First-principles data

PBE+U run on Ag5FeF8 (R-3m) finished: maximum spin magnetic moment on a single atom = 4.410 μB
PET-OMAD-S (machine-learned potential) run on Sc2BAlN4 (P4/mmm) finished: ΔE_f = -0.83 eV/atom
GGA-PBEsol run on YSc3AlN5 (Cm), -0.5% biaxial strain in the (010) plane finished: lattice parameter a = 9.903 Å, cell length b = 4.542 Å, lattice constant c = 6.997 Å, calculated density = 4.731 g/cm^3, mean distance to the closest neighbouring atom = 2.143 Å, smallest first-neighbour distance of nitrogen = 2.039 Å
GGA-PBE run on Rb2VPAs (Immm) finished: total DOS at the Fermi energy = 0.417 states/eV per atom, spin polarisation in the vicinity of the Fermi level = 24.35 %, maximum spin magnetic moment on a single atom = 1.696 μB
rev-vdW-DF2 run on BN (P-6m2), (0001) plane strained biaxially by +3%, remaining dimensions unchanged finished: E(ε) − E(0) = 49.63 meV/atom, ⟨σ_∥⟩ (tension positive) = 28.29 GPa
GGA-PBE run on AgBiO2 (R-3m), +0.5% biaxial strain in the (0001) plane finished: calculated direct gap E_g,dir = 2.041 eV
r²SCAN run on GaCl2 (Pnna) finished: volume per atom = 27.8 Å^3/atom [measured: volume = 27.92 Å³/atom (diffraction)]
r²SCAN run on NaAg2PS4 (P-421m) (remark: doubtful: it includes the strain energy of another functional's geometry) finished: ΔE_f = -0.47 eV/atom
GGA-PBE run on PbZn3Se2Te2 (Pm) finished: ΔE_f = -0.47 eV/atom
GGA-PBEsol run on CoPdNi2Si8 (Cm), +1.6% biaxial strain parallel to (010) finished: mean density of states in a window of roughly ±0.4 eV centred on E_F = 0.240 states/eV per atom, E(ε) − E(0) = 5.408 meV/atom, ⟨σ_∥⟩ (tension positive) = 4.060 GPa
PBE+D3(BJ) run on BiSbS3 (C2), +2.4% biaxial strain parallel to (100) (remark: doubtful: it relaxed to a cell whose proportions differ from the given one's by over 8%) finished: volume per atom = 25.0 Å^3/atom
GGA-PBEsol run on MnFeNi2 (Pmmm), -1% biaxial strain parallel to (001) finished: lattice parameter a = 2.458 Å, cell length b = 3.507 Å, lattice constant c = 4.991 Å, calculated density = 8.806 g/cm^3, mean distance to the closest neighbouring atom = 2.458 Å, smallest first-neighbour distance of manganese = 2.458 Å
GGA-PBEsol run on spinel Y2CdS4 (Fd-3m), pressurized to 1 GPa (remark: doubtful) finished: static ε_r = 14.1
r²SCAN run on cubic SrSi2, +2.25% biaxial strain parallel to (001) finished: volume per atom = 23.8 Å^3/atom [measured: unstrained SrSi2 (P4332): volume = 23.04 Å³/atom (diffraction)]
GGA-PBEsol run on ordered In0.5Ga0.25Sc0.25N (P3m1) finished: lattice parameter a = 3.436 Å, lattice constant c = 11.07 Å, calculated density = 5.874 g/cm^3, mean distance to the closest neighbouring atom = 2.053 Å
GGA-PBEsol run on Ge3N2O3 (Cmc21) finished: calculated direct gap E_g,dir = 1.373 eV
MACE-MPA-0 (machine-learned potential) run on Hf3MoN2 (Amm2) finished: ΔE_f = -1.07 eV/atom
MACE-MPA-0 (machine-learned potential) run on ordered Hf0.25Zr0.75S2 (P-4m2) (remark: without LO-TO splitting) finished: highest phonon wavenumber at q = 0 (without LO–TO splitting) = 329 cm-1
PET-OMat-S (machine-learned potential) run on TiNbCN (P3m1) finished: elastic stiffness constant C44 = 52.33 GPa, Hill-averaged Poisson ratio = 0.310, aggregate compressional wave velocity V_P = 7.887 km s⁻¹, v_t (polycrystal) = 4.137 km s⁻¹, Debye temperature from elastic constants = 621.3 K [measured: TiNbCN (alloy, Fm-3m): Poisson's ratio = 0.22 (sound velocity)]
B3PW91 run on antifluorite K2Te, shear strain of +6.75% between the [001] and [110] directions finished: calculated band-gap energy = 3.52 eV
SCAN run on antiperovskite MgCNi3 finished: mean density of states in a window of roughly ±0.2 eV centred on E_F = 0.844 states/eV per atom
GGA-PBEsol run on ordered TiSi0.75Ge0.25 (P2/m), -1.6% [001] uniaxial strain finished: mean density of states in a window of roughly ±0.2 eV centred on E_F = 0.517 states/eV per atom, E(ε) − E(0) = 2.301 meV/atom, tension-positive uniaxial stress = -2.819 GPa
GGA-PBE run on HfZr2N3 (P2/m), +1.5% biaxial strain parallel to (001) finished: lattice parameter a = 5.698 Å, cell length b = 3.282 Å, lattice constant c = 7.840 Å, calculated density = 9.128 g/cm^3, mean distance to the closest neighbouring atom = 2.286 Å, smallest first-neighbour distance of nitrogen = 2.267 Å
AM05 run on ordered W0.5Mo0.5Ru3 (P-6m2), fixed WMoCo6 cell finished: mean density of states in a window of roughly ±0.2 eV centred on E_F = 0.770 states/eV per atom